{"compound": "Ag1 Mo1", "space_group": "Cmmm", "system": "under biaxial strain of +1% in the (100) plane", "method": "MACE-MPA-0 (machine-learned potential)", "remark": "without LO-TO splitting", "ω_max(Γ) [1/cm]": 168}
{"compound": "Ba1 Ca1 Fe1 Nb1 O6", "space_group": "F-43m", "method": "CHGNet 0.3.0 (machine-learned potential)", "remark": "not the ground state; without LO-TO splitting", "ω_max(Γ) [1/cm]": 807}
{"compound": "InF3", "space_group": "Pm-3m", "method": "GGA-PBE", "remark": "without LO-TO splitting", "ω_max(Γ) [1/cm]": 516}
{"compound": "Cd2 O4 Ti1", "space_group": "Pbam", "system": "cell parameters taken from Cd2SnO4", "method": "GGA-PBE", "remark": "without LO-TO splitting", "ω_max(Γ) [1/cm]": 599}
{"compound": "strontium dihydride", "space_group": "Fm-3m", "method": "r²SCAN", "remark": "without LO-TO splitting", "ω_max(Γ) [1/cm]": 884}
{"compound": "C15 NaAu2", "method": "PET-MAD-S 1.6 (machine-learned potential)", "remark": "without LO-TO splitting", "ω_max(Γ) [1/cm]": 198}
{"compound": "As1 Ca3 Sb1", "space_group": "Pm-3m", "system": "uniaxially strained by +2.4% along [110], zero transverse strain", "method": "PET-OMat-S (machine-learned potential)", "remark": "without LO-TO splitting", "ω_max(Γ) [1/cm]": 303}
{"compound": "Cd4TeS3", "space_group": "P-43m", "method": "r²SCAN", "remark": "without LO-TO splitting", "ω_max(Γ) [1/cm]": 265}
{"compound": "B7 N8 Sb1", "space_group": "Cmm2", "method": "GFN1-xTB (tight binding)", "remark": "without LO-TO splitting", "ω_max(Γ) [1/cm]": 1478}
{"compound": "Mg1 O8 P2 Si1", "space_group": "Amm2", "method": "MACE-MPA-0+D3(BJ) (machine-learned potential)", "remark": "without LO-TO splitting", "ω_max(Γ) [1/cm]": 1229}
{"compound": "Mo1 S1 Se1", "space_group": "P-6m2", "system": "under biaxial strain of +1.5% in the (0001) plane", "method": "PBE+D3(BJ)", "remark": "without LO-TO splitting", "ω_max(Γ) [1/cm]": 448, "experiment": "Mo1 S1 Se1 (Janus 2H-type monolayer, P3m1): highest zone-centre phonon = 444 cm⁻¹ (monolayer, 10 K, Raman)"}
{"compound": "B2 N1 P1", "space_group": "R3m", "method": "LDA", "remark": "without LO-TO splitting", "ω_max(Γ) [1/cm]": 1011}
{"compound": "thallium gallium selenide", "space_group": "P-6m2", "method": "PBE+D3(BJ)", "remark": "without LO-TO splitting", "ω_max(Γ) [1/cm]": 282}
{"compound": "2H-carborundum", "method": "GGA-PBEsol", "remark": "without LO-TO splitting", "ω_max(Γ) [1/cm]": 828, "experiment": "SiC (3-layer polytype, F-43m): highest zone-centre phonon = 795 cm⁻¹ (Raman)"}
{"compound": "trigonal tellurium", "space_group": "P3121", "system": "under biaxial strain of +0.8% in the (0001) plane", "method": "PBE+D3(BJ)", "remark": "without LO-TO splitting", "ω_max(Γ) [1/cm]": 128, "experiment": "unstrained Te (hexagonal (trigonal) tellurium, P3121): highest zone-centre phonon = 141.1 cm⁻¹ (Raman)"}
{"compound": "Cl6 Cs4 Zn1", "space_group": "Im-3m", "method": "PET-MAD-S 1.6 (machine-learned potential)", "remark": "without LO-TO splitting", "ω_max(Γ) [1/cm]": 212}
{"compound": "Hg1 Mg2 S2 Se1", "space_group": "P3m1", "system": "cell parameters taken from Cd2HgS2Se", "method": "MACE-MPA-0 (machine-learned potential)", "remark": "without LO-TO splitting", "ω_max(Γ) [1/cm]": 301}
{"compound": "C6 Si5 Sn1", "space_group": "Cm", "method": "GFN1-xTB (tight binding)", "remark": "without LO-TO splitting", "ω_max(Γ) [1/cm]": 841}
{"compound": "cubic strontium titanium trioxide", "method": "PET-OMAD-S (machine-learned potential)", "remark": "without LO-TO splitting", "ω_max(Γ) [1/cm]": 519, "experiment": "highest zone-centre phonon = 544 cm⁻¹ (cubic perovskite, single crystal, 300 K, infrared ellipsometry)"}
{"compound": "Ta2Nb2VN5", "space_group": "C2/m", "method": "PET-OMAD-S (machine-learned potential)", "remark": "without LO-TO splitting", "ω_max(Γ) [1/cm]": 652}
{"compound": "S1 Se1 W1", "system": "nanosheet, +1% equibiaxial in-plane strain", "method": "SevenNet-0 (machine-learned potential)", "remark": "without LO-TO splitting", "ω_max(Γ) [1/cm]": 386}
{"compound": "YPdGa2", "space_group": "Cmmm", "method": "PET-OMAD-S (machine-learned potential)", "remark": "without LO-TO splitting", "ω_max(Γ) [1/cm]": 261}
{"compound": "RhO2", "system": "sheet, +1% biaxial strain in its plane", "method": "GGA-PBE", "remark": "without LO-TO splitting", "ω_max(Γ) [1/cm]": 514}
{"compound": "Al1 Ga1 O4 Zn1", "space_group": "R3m", "system": "cell parameters taken from ScZnAlO4", "method": "GGA-PBEsol", "remark": "without LO-TO splitting", "ω_max(Γ) [1/cm]": 595}